First-principles data

MgHf2Zr (space group Pmm2), neutral Zr-on-Hf antisite (site 3 of 4), 24-atom cell, from the pure elements
functional: DFT (PBE)
remark: doubtful: it includes the strain energy of another functional's geometry
E_form: 0.01 eV

ZrTi2N3 (space group C2/m), Bi substituting for Ti, 1 in 10
functional: DFT (PBE)
near-Fermi-level density of states (DOS, window half-width ≈ 0.4 eV): 0.402 states/eV per atom

(100)-oriented Al2GaN3 surface (space group Cmc21, orthorhombic), d_slab = 14.1 Å
functional: DFT (PBE)
theoretical Eg (direct): 2.844 eV
expt.: Al2GaN3 (alloy, P63mc): band gap 4.87 eV (film, optical transmittance and reflectance)

PtNiGeSi (space group Pmc21)
functional: MACE-MPA-0 (machine-learned potential)
Hill shear modulus: 63.34 GPa
isotropic Young's modulus in the Voigt–Reuss–Hill (VRH) scheme: 166.6 GPa
νH: 0.316
longitudinal sound velocity vl (polycrystalline): 4.802 km/s
polycrystalline shear wave velocity: 2.493 km/s
Debye temperature from elastic wave velocities: 341.1 K